How well do first-principles methods describe C32H30O8S2 (P-1)?

Volume
- lab: 9.78 Å³/atom (100 K, diffraction)
- calculated, r2SCAN+rVV10: 9.35 Å³/atom
- calculated, rVV10: 9.492 Å³/atom
- calculated, PET-OMAD-S+D3(BJ) (machine-learned potential): 9.265 Å³/atom